r²SCAN run on α-PbO2 [Pbcn], (111) surface finished: γ_surf = 0.9 J/m²
Boltzmann equation in the hybrid HSE06 run on MgZnS2 [I-42d], temperature: 300 finished: average κ_L at 300 K (HSE06, BTE) = 14.70 W m⁻¹ K⁻¹, smallest principal value of the lattice thermal conductivity tensor at 300 K (HSE06) = 14.3 W m⁻¹ K⁻¹, max-to-min anisotropy ratio of the phonon thermal conductivity at 300 K from HSE06 BTE calculations = 1.08, HSE06 mean relative line width of the phonon modes at 300 K from the Peierls-Boltzmann equation = 0.97 %, HSE06 BTE fraction of phonon thermal conductivity arising from intermode tunneling at 300 K = 1.35 %
HSE06 run on Li₂₄B₃As₃(PO₄)₈ [P321, #150] finished: theoretical bandgap = 1.2 eV
r²SCAN run on V2O5 [Fdd2] finished: electronic dielectric constant = 3.32, frequency of the lowest-lying optic mode at the zone centre = 22 1/cm, ω_max(Γ) with LO–TO splitting = 1102 1/cm; vs expt.: V2O5 (Pmmn): electronic permittivity = 4
derived from AMSET without the carriers' screening of phonons (r2SCAN's bands fitted to HSE06's, with spin-orbit coupling), and from the phonons' Boltzmann equation (r2SCAN+rVV10) run on BaNiC₂ [P4₁, #76], temperature: 300 finished: n-type zT_max at 600 K with κ_lat extrapolated from 300 K = 0.41
r2SCAN+rVV10 run on CaTe₂ [Pa3̄, #205] finished: V/N = 35 Å³/atom
r2SCAN+U run on Ni₄VO₄(PO₄)F₂ [P2₁/c, #14] (remark: the magnetic order is undecided) finished: maximum local moment m_max = 1.72 μ_B, saturation magnetic polarisation J_s = 0.00 T, E(lowest non-FM order) − E(FM) = -6 meV per magnetic atom
r2SCAN+rVV10 run on PbSb₂ [P4/nmm, #129] finished: V/N = 31 Å³/atom
r²SCAN run on TiMo₂C₃ [P6̄m2, #187] finished: modulus of rigidity = 231 GPa, Young's modulus E = 562 GPa
r²SCAN run on LaHg₃P₃ [P6₃/mmc, #194] finished: ΔH_f = -0.4 eV/atom
r2SCAN with the gap of HSE06, with independent particles run on BaAgHSe [P4/nmm] finished: n_max at 633 nm = 2.65
r2SCAN+rVV10 run on Ga6Sn2GeSe9 [P31m] finished: bulk modulus B = 26 GPa
r²SCAN run on CaPd₅ [P6/mmm, #191] finished: crystal density = 8.85 g/cc, energy relative to competing phases = 8 meV/atom, cohesive energy per atom = 4.14 eV/atom, N(E_F) = 0.89 per eV per atom
r²SCAN run on Hf2Ti2Nb7Co [P4/mmm] finished: V/N = 18 Å³/atom
PBEsol run on TlS [Fm-3m], (331) surface finished: γ_surf = 0.3 J/m²
r²SCAN run on Pd₇Se₂ [P2₁/c, #14] finished: V/N = 16 Å³/atom; vs expt.: volume = 15.45 Å³/atom (diffraction)